## RbAgZnS2 (C2/c)
GGA-PBEsol results
remark: without LO-TO splitting
top zone-centre optical mode: 335 1/cm

## BiPb2Sr (#123)
vdW-DF-C09 results
⟨v_F⟩: 6.303 10⁵ m/s

## CuHfP2 (#129)
GGA-PBEsol results
C44: 68.34 GPa
ν (Hill average): 0.295
longitudinal sound velocity v_l (polycrystalline): 5.343 km s⁻¹
transverse elastic wave velocity in the polycrystal: 2.882 km s⁻¹
θ_D from the mean sound velocity: 393.6 K

## chalcopyrite As2SiZn (#122), at 6 GPa
GGA-PBEsol results
calculated min. direct gap: 0.876 eV
measured: As2SiZn (I-42d) at ambient pressure: smallest direct gap 2.13 eV (300 K, A transition, electroreflectance)

## Na2SSb2SeTe2 (#1)
optB86b-vdW results
remark: doubtful: it includes the strain energy of another functional's geometry
formation energy from the elements: -0.54 eV/atom

## Mg2N2Sr (#164)
r²SCAN results
lattice constant a: 3.610 Å
c: 6.348 Å
theoretical density: 3.806 g/cm^3
average nearest-neighbour interatomic distance: 2.276 Å
average distance from Sr to its 6 nearest neighbors: 2.745 Å
measured: a = 3.622, c = 6.359 Å

## AgPdTi6 (#200)
HSE results
density of states within about 0.2 eV of the Fermi energy: 0.641 states/eV per atom

## Mo3Ti (#63), with the lattice vectors of TiV3
DFT-LDA results
density of states within about 0.2 eV of the Fermi energy: 0.657 states/eV per atom